DFT results

## ⅓ CH3 + ⅓ H + ⅓ I on Si(111) at −1.5% strain
PBEsol results
remark: counted from the hydrogen-terminated face
added surface stress: -0.0606 N/m

## ScNi3Ru3P4 in Pm
r2SCAN results
volume: 12.8 Å³ per atom

## 1T-nickel ditelluride
PBE results
energy of formation: -0.22 eV per atom
experiment: formation enthalpy -21 kcal/mol (298 K)

## PtGe$_{2}$ (platinum digermanide) in Pnnm, (011) facet
r2SCAN results
work function: 4.71 eV

## Be$_{3}$BN$_{3}$ in P6$_{3}$
HSE06 results
calculated least direct gap: 5.29 eV

## PaAlO$_{4}$ in I4$_{1}$/a
HSE06 results
calculated band gap: 4.59 eV

## Ba2Rh9B6 in P6/mmm, (10-11) surface
r2SCAN results
surface energy: 1.72 J/m²

## α-cesium lead chloride
r2SCAN+rVV10 results
net moment: 0.00 μB per atom

## Rh$_{7}$Ca$_{3}$Li$_{2}$ in R-3m, (01-12) facet
r2SCAN results
surface energy: 1.42 J/m²

## Ti–Si–GaAs(110) junction with 3 atomic planes of Si
r2SCAN results
electron barrier: 0.724 eV

## Bi$_{2}$Ca$_{2}$Ba$_{2}$O in I4/mmm, (001) facet
HSE06, with the vacuum from r2SCAN+rVV10 results
ionisation energy by HSE06 at the most stable face: 2.91 eV
electron affinity by HSE06: 2.05 eV

## Cs$_{3}$Bi$_{2}$Br$_{9}$ (cesium bismuth bromide) in P-3m1
HSE06 results
calculated band gap: 3.13 eV
experiment: optical gap 2.66 eV (powder, diffuse reflectance)

## CuNF in P-3m1
r2SCAN+D4 results
density: 4.25 g/cm³

## MgCuAs in F-43m, (100) surface
r2SCAN results
work function: 3.81 eV

## Li2BeH4 in Fd-3m
r2SCAN+rVV10 results
energy of formation: -0.29 eV per atom

## BH$_{2}$ (boron dihydride) in I4$_{1}$, (121) facet
r2SCAN+rVV10 results
remark: may be polar
surface energy: 0.35 J/m²